- Ca2OsAl3 (space group P6_3/mmc): r2SCAN meta-GGA formation energy per atom -0.41 eV atom⁻¹
- HfZr2Ni4Sb4 (space group P-42m): r2SCAN meta-GGA formation energy per atom -0.69 eV atom⁻¹
- Ba6Ca2Ru3TaO18 (space group P3m1): r2SCAN meta-GGA formation energy per atom -2.61 eV atom⁻¹
- HfTiO4 (hafnium titanate) (space group P2_12_12): HSE06 hybrid DFT formation energy per atom -3.37 eV atom⁻¹ [expt.: HfTiO4 (orthorhombic alpha-PbO2 type, disordered, Pbcn): formation enthalpy = -2034 kJ/mol (powder, 298 K, oxide-melt solution calorimetry with tabulated oxide enthalpies)]
- YCr2B6 (space group Immm), without spin polarization: r2SCAN meta-GGA formation energy per atom -0.55 eV atom⁻¹
- Y2Ni2Ag (space group Cmmm): r2SCAN meta-GGA formation energy per atom -0.36 eV atom⁻¹
- AgZn2InTe4 (space group I-42m): r2SCAN meta-GGA formation energy per atom -0.46 eV atom⁻¹
- GaTi3N2 (space group P6_3/mmc): r2SCAN meta-GGA formation energy per atom -1.52 eV atom⁻¹
- Zr2Ga2AlC4 (space group P6_3/mmc): r2SCAN meta-GGA formation energy per atom -0.32 eV atom⁻¹
- monoclinic lithium metavanadate: r2SCAN+rVV10 formation energy per atom -2.55 eV atom⁻¹
- alpha-GeTe (space group R3m): HSEsol formation energy per atom -0.06 eV atom⁻¹ [expt.: formation enthalpy = -7.8 kcal/mol (298 K)]
- ZnSnBi2 (space group I-42d): r2SCAN meta-GGA formation energy per atom 0.05 eV atom⁻¹